Benchmark for CdV2O6 (C2/m)

Density
- calculated, DFT (PBEsol): 4.11 g/cm³
- calculated, PBE0: 3.97 g/cm³
- calculated, hybrid DFT (HSE06): 3.97 g/cm³
- calculated, DFT (r2SCAN): 4.2 g/cm³
- calculated, r2SCAN+U: 4.2 g/cm³
- experiment: 4280 kg/m³, or 4.28 g/cm³

Volume
- calculated, PET-OMAD-S (machine-learned potential): 14.19 Å³/atom
- calculated, PBE0: 14.4 Å³/atom
- calculated, DFT (r2SCAN): 13.62 Å³/atom
- calculated, DFT (PBEsol): 13.93 Å³/atom
- calculated, r2SCAN+U: 13.62 Å³/atom
- calculated, SevenNet-0 (machine-learned potential): 14.73 Å³/atom
- calculated, DFT (PBE): 14.79 Å³/atom
- calculated, hybrid DFT (HSE06): 14.43 Å³/atom
- experiment: 12.01 Å³/atom (diffraction)